Calculated properties

Crystal, Symmetry, System, Functional, Result, measured
LaMnZn2, "P4/mmm, tetragonal", no spin, DFT-PBEsol, a 3.147 angstrom; c lattice constant 6.953 angstrom; ρ 7.829 g cm⁻³; average nearest-neighbor distance 2.657 angstrom, -
KMnAsO4, "Pna2_1, orthorhombic", -, PBE+U, a 8.991 angstrom; b lattice parameter 10.02 angstrom; c lattice constant 5.355 angstrom, -
ReWMo2O12, "I4mm, tetragonal", +1.2% uniaxial strain along [001], DFT-PBEsol, a 7.500 angstrom; c lattice constant 7.861 angstrom; ρ 5.663 g cm⁻³; average nearest-neighbor distance 1.817 angstrom; shortest O–neighbor distance in the first coordination shell 1.737 angstrom; distance from O to its farthest first-shell neighbor 1.910 angstrom, -
Fe3C, Pnma, -, DFT (LDA), a 4.857 angstrom; c lattice constant 4.327 angstrom; ρ 8.632 g cm⁻³; average nearest-neighbor distance 1.919 angstrom, "a = 5.088, b = 6.751, c = 4.52 Å (cementite, ferromagnetic, powder, 300 K, Pnma setting, energy-dispersive synchrotron XRD, on the paper's own axes), density 7694 kg/m³ (298 K)"
SnCrO3, P21/m, -, PBE+U, a 5.398 angstrom; b lattice parameter 7.692 angstrom; c lattice constant 5.590 angstrom; cell angle beta (conventional cell) 90.00 °, -
TiReTe4, "P-6m2, hexagonal", at 1.5 GPa, rev-vdW-DF2, a 3.650 angstrom; c lattice constant 13.18 angstrom; ρ 8.127 g cm⁻³; average nearest-neighbor distance 2.733 angstrom; average Te-site bond length (3 nearest neighbors) 2.733 angstrom, -
NiZnSiO4, Pnma, -, PBE+U, a 10.31 angstrom; b lattice parameter 6.034 angstrom; c lattice constant 4.823 angstrom, -
TiBiFe2O6, R3, -, DFT-PBEsol, a 5.270 angstrom; c lattice constant 14.06 angstrom; ρ 6.845 g cm⁻³; average nearest-neighbor distance 1.984 angstrom, -
Sr4NiMoO8, Cmmm, -, PBE+U, a 5.568 angstrom; b lattice parameter 12.83 angstrom; c lattice constant 5.569 angstrom, -
calcite-type MnCO3, -, +1% uniaxial strain along [11-20], DFT-PBEsol, a 4.746 angstrom; c lattice constant 15.34 angstrom; ρ 3.803 g cm⁻³; average nearest-neighbor distance 1.467 angstrom; shortest Mn–neighbor distance in the first coordination shell 2.161 angstrom; distance from Mn to its farthest first-shell neighbor 2.179 angstrom, "unstrained MnCO3 (calcite type, R-3c): a = 4.771, c = 15.664 Å; unstrained MnCO3 (rhodochrosite, R-3c): density 3.6992 g/cm³ (299 K, X-ray)"
InGa2BP4, "P3m1, trigonal", P3m1 order with 20% unlike pairs, DFT-PBE, a 3.789 angstrom; c lattice constant 12.74 angstrom; ρ 4.078 g cm⁻³; average nearest-neighbor distance 2.264 angstrom, -
WP2, "Cmc2_1, orthorhombic", -1% biaxial strain in the (100) plane, DFT-PBE, a 3.210 angstrom; b lattice parameter 11.10 angstrom; c lattice constant 4.952 angstrom; ρ 9.252 g cm⁻³; average nearest-neighbor distance 2.264 angstrom; shortest P–neighbor distance in the first coordination shell 2.155 angstrom, "WP2 (Cmc21): a = 3.165, b = 11.16, c = 4.973 Å (diffraction, on the paper's own axes); unstrained WP2 (MoP2 type, Cmc21): density 9.17 g/cm³"